Simulation summary

orthorhombic ZrTi₃O₈ (C222) (+3% biaxial strain in (010), no Poisson relaxation) was studied in GFN1-xTB (tight binding), where its calculated band gap E_g equals 1.73 eV.
orthorhombic GeZrO₃ (Amm2) was studied in PBE, where its volume per atom equals 14.5 Å³ per atom.
Within MACE-MPA-0+D3(BJ) (machine-learned potential), β-In₂S₃ ((001)-plane biaxial strain: -1.5%) is found to have a volume per atom of 23.4 Å³ per atom. In experiments on unstrained In2S3 (I41/amd), the volume is 23.49 Å³/atom (293 K, diffraction).
Within PBE+D3(BJ), a nanosheet of Bi₂Se₃ is found to have an IP of 5.92 eV.
monoclinic Pb₃HfTi₂O₉ (Cm) was studied in PBEsol, where its volume per atom equals 12.9 Å³ per atom.
Within PET-MAD-S 1.6 (machine-learned potential), rock-salt HfC (uniaxial strain ε = -2% along [001]) is found to have a wavenumber of the lowest-lying optical phonon at the Brillouin zone centre (negative if imaginary) of 398.1 cm^-1.
Within PBE, CsCl-type RuSi (+3.6% [001]/[110] shear strain) (remark: without LO-TO splitting) is found to have a highest phonon wavenumber at q = 0 (without LO–TO splitting) of 268 cm^-1.
cubic CoTiF₆ (Fm3̄m) was studied in LDA (remark: not the ground state), where its magnetic moment equals 0.38 μB/atom.
Within optB88-vdW, hexagonal WMoSe₄ (P6̄m2) is found to have a formation energy of -0.60 eV per atom.
Within r2SCAN, cubic EuCu (Pm3̄m) is found to have a magnetic moment of 3.66 μB/atom.
Within MACE-MPA-0 (machine-learned potential), a nanosheet of SnO (strained +1.2% along both in-plane axes) is found to have an E_strain of 1.691 meV/atom and an average in-plane stress (tensile positive) of 0.601 N/m.
orthorhombic MgCd₂SSe₂ (Imm2) was studied in PBE (remark: without LO-TO splitting), where its highest phonon wavenumber at q = 0 (without LO–TO splitting) equals 314 cm^-1.
Within r2SCAN+rVV10, hexagonal SrVS₃ (P6₃/mmc) (remark: doubtful: it includes the strain energy of another functional's geometry) is found to have a formation energy of -1.60 eV per atom.
Within PBEsol, orthorhombic Hf₂NbN₃ (Immm) is found to have a volume per atom of 11.1 Å³ per atom.
antifluorite Mg₂Si was studied in r2SCAN, where its melting point equals 1415 K, its ν_VRH equals 0.162, its isotropic aggregate V_P equals 7.981 km s⁻¹, its S-wave velocity of the polycrystalline material equals 5.069 km s⁻¹ and its θ_D^el equals 600.5 K. When it is measured, the melting point is 1102 °C (cubic), the Poisson's ratio is 0.18 and the Debye temperature is 578 K (from elastic constants, from measured elastic constants).
monoclinic Nb₂TiVO₈ (Cm) was studied in MACE-MPA-0 (machine-learned potential), where its wavenumber of the lowest-lying optical phonon at the Brillouin zone centre (negative if imaginary) equals -123.5 cm^-1.
Within mBJ, CdMn3Te4 (R3m) is found to have a maximum local spin moment of 4.451 μ_B.
tetragonal Sr₂SbTaO₆ (P4/mmm) (at a pressure of 8 GPa) was studied in PBE, where its a-axis lattice constant equals 4.114 Å, its unit cell dimension c equals 8.267 Å, its crystallographic density D_x equals 6.813 g/cm^3, its mean nearest-neighbour distance equals 2.189 Å and its mean bond length between the Sr site and its 12 nearest neighbours equals 2.915 Å.
Cd5HgS3Se3 (Cm) was studied in PBE, where its volume per atom equals 28.5 Å³ per atom.
zircon-type BiVO₄ ((001)-plane biaxial strain: -1.2%) was studied in PBE, where its E_strain equals 2.429 meV/atom and its mean in-plane normal stress in the tension-positive convention equals -2.123 GPa.
trigonal Al₂PAs (P3m1) was studied in GFN1-xTB (tight binding), where its volume per atom equals 21.4 Å³ per atom.
Within r2SCAN, alpha-Ga₂O₃ (R3̄c) (uniaxial strain ε = +2% along [0001]) is found to have an a-axis lattice constant of 4.976 Å, a unit cell dimension c of 13.74 Å, a crystallographic density D_x of 6.338 g/cm^3, a mean nearest-neighbour distance of 1.937 Å, a shortest O–X distance (X in the first shell) of 1.937 Å and a maximum first-shell O–neighbour separation r_max of 2.082 Å. Experimentally, unstrained Ga2O3 (α, R-3c) has a = 4.98, c = 13.43 Å. Experimentally, unstrained Ga2O3 (α, corundum, R-3c) has a density of 6.4666 g/cm³.
trigonal Mg₂ZnSTe₂ (P3m1) was studied in PBE, where its compression modulus equals 39 GPa.
cubic K₂TaNbO₆ (Fm3̄m) was studied in SevenNet-0 (machine-learned potential), where its volume per atom equals 13.2 Å³ per atom.
Within LDA, trigonal AgInSe₂ (P3m1) (remark: doubtful) is found to have a Fermi-surface average of v_F of 2.180 10⁵ m/s.
Within r2SCAN, orthorhombic AlNbO₄ (Pbcn) (remark: without LO-TO splitting) is found to have a highest phonon wavenumber at q = 0 (without LO–TO splitting) of 857 cm^-1.
ScV2N2I (P-6m2) was studied in PBE, where its crystallographic density D_x equals 5.856 g/cm^3, its mean nearest-neighbour distance equals 2.167 Å, its a-axis lattice constant equals 3.180 Å, its unit cell dimension c equals 9.769 Å and its mean bond length between the I site and its 2 nearest neighbours equals 2.632 Å.
monoclinic Ga₃AlAs₂Sb₂ (Cm) was studied in SevenNet-0 (machine-learned potential), where its compression modulus equals 49 GPa.
tetragonal NiCu₃Al₄ (P4/mmm) was studied in PET-OMat-S (machine-learned potential) (remark: without LO-TO splitting), where its highest phonon wavenumber at q = 0 (without LO–TO splitting) equals 338 cm^-1.
rhombohedral ScIn₂GaO₆ (R3) was studied in rSCAN, where its hole conductivity effective mass (directional harmonic mean) equals 2.039 m_e.
orthorhombic Ga₂AlAs₃ (Imm2) was studied in PBEsol+D3(BJ), where its calculated direct band gap equals 1.093 eV.
Y2Fe17C3 (R-3m) was studied in PET-OMat-S (machine-learned potential), where its volume per atom equals 12.2 Å³ per atom.